Calculated properties

Crystal, Space group, Case, Method, Remark, Static εr, measured
zincblende aluminum phosphide, -, "[001] axis strained by +3%, remaining dimensions unchanged", GGA-PBEsol, -, 10.7, "unstrained AlP (zincblende, F-43m): static permittivity = 9.8"
Al2PAs, P-4m2, -1.2% biaxial strain in the (001) plane, GGA-PBE, -, 10.9, -
tetragonal Na2CaOF2, P4/mmm, (001) plane strained biaxially by +1%, GGA-PBEsol, -, 6.2, -
tetragonal CdZnTe2, P-4m2, "(001) plane strained biaxially by -3%, remaining dimensions unchanged", GGA-PBE, doubtful, 11.6, -
trigonal lithium niobate, -, -3% uniaxial strain parallel to [1-100], GGA-PBEsol, -, 35.8, "unstrained LiNbO3 (R3c): static permittivity = 28 (single crystal, 298 K, component along modulating field)"
rhombohedral Al2Te3 (aluminum telluride), R3, -, GGA-PBEsol, doubtful, 12.5, -
cubic ThO2 (thorium dioxide), Fm-3m, (001) plane strained biaxially by +2%, r²SCAN+D3(BJ)-ATM, -, 22.8, unstrained ThO2 (Fm-3m): static permittivity = 18.9 (298 K)
trigonal ScInAl2N4, P3m1, pressurized to 1.5 GPa, GGA-PBEsol, -, 11.2, -
CeO2, P42/mnm, -, GGA-PBEsol, -, 25.7, CeO2 (Fm-3m): static permittivity = 26 (bulk)
tetragonal LaAlO3 (lanthanum aluminate), I4/mcm, -, GGA-PBEsol, -, 26.7, LaAlO3 (phase not stated): static permittivity = 25 (at microwave frequencies)
trigonal YLuO3, P3m1, -, GGA-PBEsol, -, 19.0, -
delafossite copper aluminum oxide, R-3m, -, PBE+D3(BJ), -, 9.6, "static permittivity = 9.3 (single crystal, in the basal plane, infrared reflectance and fringe fit)"